Computed values

When O₄TaY (space group P4̄m2) is calculated with GGA-PBEsol (remark: without LO-TO splitting), the ω_max(Γ) is 664 cm-1. As measured, O4TaY (C2/c) has a highest zone-centre phonon of 825 cm⁻¹ (powder, Raman at room temperature).
We ran GGA-PBE on ISbTa (space group P6̄m2) and found that its computed electronic band gap is 0.0 eV.
We ran HSE06@PBE on BN (space group P6̄m2) ((0001) biaxial strain, ε_∥ = +3%, ε_⊥ = 0) and found that its computed electronic band gap is 5.5 eV. Measurements on unstrained BN (P-6m2) find an optical gap of 6.04 eV (deep-UV cryogenic micro-photoluminescence of the exciton).
When L10 FePd (space group P4/mmm) is calculated with GGA-PBE, the V/N is 14 Å³/atom.
We ran MACE-MPA-0 (machine-learned potential) on GeNiPtSi (space group Pmc2₁) and found that its V/N is 14 Å³/atom.
We ran HSE06 hybrid DFT on INa₃S (space group Pm3̄m) (input symmetry: R32, No. 155) and found that its computed electronic band gap is 3.5 eV.
We ran GGA-PBE on Fe₃Si (space group Fm3̄m) (at a pressure of 20 GPa) and found that its DOS near E_F (about ±0.2 eV) is 0.895 states/eV per atom, its avg. Fermi velocity v_F is 1.814 10⁵ m/s, its spin polarization near E_F is 30.65 %, its maximum spin magnetic moment on a single atom is 2.379 μ_B, its polarization-averaged intraband plasma energy is 3.178 eV and its bulk resistivity × MFP, directional mean is 11.75 10⁻¹⁶ Ω m². In experiments on Fe3Si (DO3 ordered, Fm-3m) at ambient pressure, the ordered moment is 1.35 μB (for Fe, polarized neutron diffraction).
We ran rev-vdW-DF2 on 4H-Ag (space group P6₃/mmc) and found that its DOS near E_F (about ±0.2 eV) is 0.270 states/eV per atom and its avg. Fermi velocity v_F is 13.74 10⁵ m/s.
We ran r2SCAN meta-GGA on AgCuPdSn (space group Pm) (biaxial ε_∥ = -2.4%, (100) plane) and found that its lattice constant a is 5.201 Å, its b-axis lattice constant is 4.412 Å, its unit cell dimension c is 5.601 Å, its volumetric mass density is 10.25 g/cm³, its mean nearest-neighbor separation is 2.706 Å and its minimum distance from Cu to its nearest neighbors is 2.693 Å.
When tetragonal BaO₃Ti (space group P4mm) (uniaxial ε_[001] = +1%, ε_⊥ = 0) is calculated with TPSS (remark: doubtful), the harmonic average of the effective mass of holes over crystal directions is 1.274 mₑ.
We ran revPBE+D3(BJ) on anatase-type SnO2 (space group I41/amd) (+1.2% biaxial strain in the (001) plane) and found that its electron effective mass m* is 0.23 mₑ. Experimentally, unstrained SnO2 (P42/mnm) has an electron mass of 0.3 m_e (density-of-states).
We ran GGA-PBE on Cd₇MgSe₃Te₅ (space group Cm) (-0.5% [010] uniaxial strain) and found that its strain energy is 0.109 meV per atom and its applied uniaxial stress (σ > 0 for tension) is -0.195 GPa.
We ran vdW-DF2 on N₃NbTa₂ (space group P6̄) and found that its DOS near E_F (about ±0.2 eV) is 0.124 states/eV per atom.
We ran GGA-PBE on Fe₂Ni₉Pt (space group P4/mmm) and found that its DOS near E_F (about ±0.4 eV) is 1.092 states/eV per atom, its spin polarization near E_F is -54.27 % and its maximum spin magnetic moment on a single atom is 2.875 μ_B.
We ran r2SCAN meta-GGA on BaPt₅ (space group P6/mmm) (biaxial ε_∥ = -1.5%, (0001) plane) and found that its V/N is 19 Å³/atom.
We ran GGA-PBE on CNTi₄ (space group I4̄m2) and found that its heat of formation is -1.0 eV atom⁻¹.
We ran optB88-vdW on C₆NbTa₃Ti₂ (space group C2) (at a pressure of 20 GPa) and found that its V/N is 10 Å³/atom.
When GeSc₂Se₂Te₂ (space group I4̄m2) (uniaxial ε_[100] = +3%, ε_⊥ = 0) is calculated with GGA-PBEsol, the mean nearest-neighbor separation is 2.769 Å, the minimum distance from Ge to its nearest neighbors is 2.804 Å and the longest center-to-vertex distance in the Ge coordination polyhedron is 2.920 Å.
We ran DFT-LDA on MoW3 (space group Fm-3m) and found that its computed electronic band gap is 0.0 eV.
When ordered Sn₀.₁₂₅Si₀.₈₇₅ (space group Pm) ((001) biaxial strain, ε_∥ = -1.5%, ε_⊥ = 0) is calculated with GFN1-xTB (tight binding), the computed electronic band gap is 0.2 eV.
We ran GGA-PBEsol on Co (space group Fd-3m) and found that its magnetic moment per atom is 1.7 μ_B/atom. As measured, Co (P63/mmc) has a saturation moment per atom of 1.716 μB (saturation value at 0 K).
We ran MACE-MPA-0 (machine-learned potential) on Ge3Sn3N8 (space group P-6) and found that its heat of formation is 0.1 eV atom⁻¹.
We ran EAM (force field) on Fe4Co3Ni (space group I4/mmm) (+1.2% biaxial strain in the (100) plane) and found that its V/N is 12 Å³/atom.
We ran r2SCAN meta-GGA on marcasite-type RuAs2 (space group Pnnm) and found that its V/N is 17 Å³/atom. Measurements on RuAs2 (Pnnm) find a volume of 16.61 Å³/atom (diffraction).
When B₃Ir₅NiZn₆ (space group Cmcm) is calculated with GGA-PBE, the magnetic moment per atom is 0.0 μ_B/atom.
When Hf2Ta2NbC5 (space group R-3m) (+1% biaxial strain in the (0001) plane) is calculated with GGA-PBE, the computed electronic band gap is 0.0 eV.
We ran r2SCAN meta-GGA on C₂SiZr (space group P6₃mc) and found that its computed electronic band gap is 1.1 eV.
We ran PET-MAD-S 1.6 (machine-learned potential) on ordered WSi₁.₅Ge₀.₅ (space group Amm2) (biaxial ε_∥ = +1.6%, (001) plane) and found that its V/N is 14 Å³/atom.
We ran HSE06@PBE on FH₂Y (space group P4/mmm) and found that its computed lowest direct bandgap is 3.825 eV.
We ran GGA-PBEsol on MgAl2HfO6 (space group P-3m1) and found that its computed lowest direct bandgap is 2.426 eV.
When ordered Mg₀.₇₅Zn₀.₂₅O (space group P6̄m2) is calculated with DFT-LDA, the heat of formation is -2.7 eV atom⁻¹.
When auricupride (AuCu₃) (lattice parameters set to PdCu₃ values) is calculated with GGA-PBE, the lowest zone-centre optic mode frequency (negative when imaginary) is 128.7 cm-1.